Computed values

Experimentally, MoN (P63mc) has a volume of 10.01 Å³/atom (diffraction). According to PET-OMat-S (machine-learned potential), delta1-molybdenum mononitride has a mean atomic volume of 10.2 Å³/atom.
According to GGA-PBEsol, AlIn₃P₄ [R3m] ((0001)-plane biaxial strain: +2%) has a mean atomic volume of 24.8 Å³/atom.
According to DFT-LDA, TiMnO₂Br₂ [Pmm2] (+2% [100] uniaxial strain) has a mean atomic volume of 17.7 Å³/atom.
According to WC, MoSnO₄F₂ [Pmmm] (under 4 GPa pressure) has a mean atomic volume of 15.0 Å³/atom.
At the r²SCAN level, In₅P₃As₂ [Cm] (+1.2% [010] uniaxial strain) shows a mean atomic volume of 26.9 Å³/atom.
In experiments on LiGaO2 (Pna21), the volume is 10.75 Å³/atom (diffraction). At the GGA-PBEsol level, alpha-lithium gallium oxide shows a mean atomic volume of 8.9 Å³/atom.
At the GGA-PBEsol level, Na₂SeCl₃I₃ [R3m] (under 2 GPa pressure) shows a mean atomic volume of 29.3 Å³/atom.
According to GGA-PBE, NbTiSi₂ [Pmmm] (-3% [010] uniaxial strain) has a mean atomic volume of 15.3 Å³/atom.
At the rev-vdW-DF2 level, PdZrSe₄ [P2/m] shows a mean atomic volume of 22.6 Å³/atom.
According to TPSS, Mo₂WSi₆ [C222] has a mean atomic volume of 13.3 Å³/atom.
At the GGA-PBEsol level, SnSi₅C₆ [P3m1] (-3% [11̄00] uniaxial strain) shows a mean atomic volume of 11.0 Å³/atom.
At the SevenNet-0+D3(BJ) (machine-learned potential) level, AgRbSe [I4/mmm] shows a mean atomic volume of 38.8 Å³/atom.
When Sb (Pm-3m) at ambient pressure is measured, the volume is 31.55 Å³/atom (diffraction). At the GGA-PBE level, simple cubic antimony (under 0.5 GPa pressure) shows a mean atomic volume of 29.7 Å³/atom.
According to rev-vdW-DF2, SnGe3Se2Te2 [Pm] (-3% biaxial strain in the (001) plane) has a mean atomic volume of 25.4 Å³/atom.
At the GFN1-xTB (tight binding) level, GeSiC2 [P63mc] shows a mean atomic volume of 11.8 Å³/atom.
According to GGA-PBE, MoTi [Cmmm] (under 8 GPa pressure) has a mean atomic volume of 15.3 Å³/atom.